Calculated properties

K3Cu2FeF9 (space group P-3m1) by r2SCAN+U → cell volume per atom 13 Å³ per atom
Nb2RhAl3 (space group P63/mmc) by r2SCAN meta-GGA → Fermi-level DOS projected onto Nb 4d orbitals (per eV per Nb atom) 1.00, Fermi-level DOS projected onto Rh 4d orbitals (per eV per Rh atom) 0.71, Fermi-level DOS projected onto Al 3p orbitals (per eV per Al atom) 0.25
TiNbSi (space group P-62m) by r2SCAN meta-GGA → bare Drude plasma energy 2.16 eV, minimum unscreened plasma energy over polarizations 1.94 eV, lowest volume plasmon energy E_p 19.10 eV, plasmonic figure of merit −ε′/ε″ at 633 nm 0.14, solar absorptance α_s (opaque) 43 %, visible light transmittance of a 10 nm film 21 %
NiV3S6 (space group P-1) by r2SCAN meta-GGA → 3d-projected electron count per Ni site in the occupied bands 8.5, occupied Ni 3d band centre relative to E_F -2.66 eV, 3d-projected electron count per V site in the occupied bands 3.7, occupied V 3d band centre relative to E_F -2.54 eV, 3p-projected electron count per S site in the occupied bands 4.6, occupied S 3p band centre relative to E_F -3.76 eV
ScIBr3 (space group P-1) by r2SCAN+rVV10 → absolute value of the nuclear quadrupole coupling constant of iodine 2402 MHz, highest-frequency I NQR line 720 MHz
Ba2SeO5 (space group I4mm) by r2SCAN meta-GGA → hydrostatic pressure coefficient of the energy gap 7.4 meV/GPa, calculated hydrostatic deformation potential of the gap (dE_g/dlnV) -0.42 eV, calculated slope of the minimum direct gap vs. ln(V/V_0) -0.42 eV, bulk modulus (K) 57.2 GPa
Cu2GeSe3 (space group Cmc21) by r2SCAN meta-GGA → K/μ 2.28, v_l 4.35 km s⁻¹, transverse sound velocity 2.29 km s⁻¹, v_m 2.56 km s⁻¹, Debye temperature 274 K, minimum lattice contribution to the thermal conductivity 0.64 W/(m K); vs measured: Cu2GeSe3 (Imm2): transverse speed of sound 2.41 km/s (298 K, ultrasonic); Cu2GeSe3 (high-temperature cubic, F-43m): longitudinal speed of sound 4.02 km/s (polycrystal, ultrasonic); Cu2GeSe3 (tetragonal): Debye temperature 168 K (300 K)
RbCdInI4 (space group P21/m) by r2SCAN+rVV10 → 5p-projected electron count per In site in the occupied bands 0.9, 5p-projected electron count per I site in the occupied bands 5.5, iodine 5p band centre (filled states only, valence band top at zero) -1.52 eV
BaCu2Se2 (space group Fddd) by r2SCAN+SOC → r2SCAN band gap with spin-orbit coupling 1.04 eV; vs measured: BaCu2Se2 (Pnma): band gap 1.63 eV (diffuse reflectance)
CsSr2TaO5 (space group Immm) by r2SCAN meta-GGA → 5p-projected electron count per Cs site in the occupied bands 5.9, cesium 5p band centre (filled states only, valence band top at zero) -7.02 eV, 5d-projected electron count per Ta site in the occupied bands 2.4, tantalum 5d band centre (filled states only, valence band top at zero) -3.11 eV, 2p-projected electron count per O site in the occupied bands 5.1, oxygen 2p band centre (filled states only, valence band top at zero) -1.62 eV
CsLiWO4 (space group Cc) by r2SCAN meta-GGA → effective mass m_n* for electrons 17° away from the c axis 0.59 m0, effective mass of electrons at an angle of 17° to the normal of the (100) plane 0.61 m0, electron mass parallel to the b-axis 0.62 m0
CaEuAu2Ge2 (space group Imm2) by r2SCAN meta-GGA → plasma frequency ω_p 2.93 eV, Fermi-surface rms average of v_F 4.50 ×10⁵ m/s, ρλ 29.6 ×10⁻¹⁶ Ω m², lowest Drude plasma frequency 2.69 eV, largest principal plasma frequency 3.06 eV, ρλ along the most favorable axis 22.3 ×10⁻¹⁶ Ω m²
MgAg14Al (space group Amm2) by r2SCAN meta-GGA → ρλ product along the least favorable axis 12.4 ×10⁻¹⁶ Ω m²
LiLa4AgO8 (space group Cmmm) by r2SCAN shifted to the HSE06 gap → calculated optical absorption onset relative to E_g 0.56 eV, direct absorption onset at α = 10 μm⁻¹ 3.48 eV, optical absorption coefficient for vertical transitions at a wavelength of 589 nm 0.00 per μm, limiting efficiency of a 0.5-micrometre-thick solar cell based on the direct absorption spectrum 8.5 %
Cs2Ag2PaTe4 (space group C2/m) by r2SCAN+rVV10 → enthalpy of formation -1.0 eV atom⁻¹
C16H24N6O10 (space group P-1) by HSE06 hybrid DFT → calculated band-gap energy 2.1 eV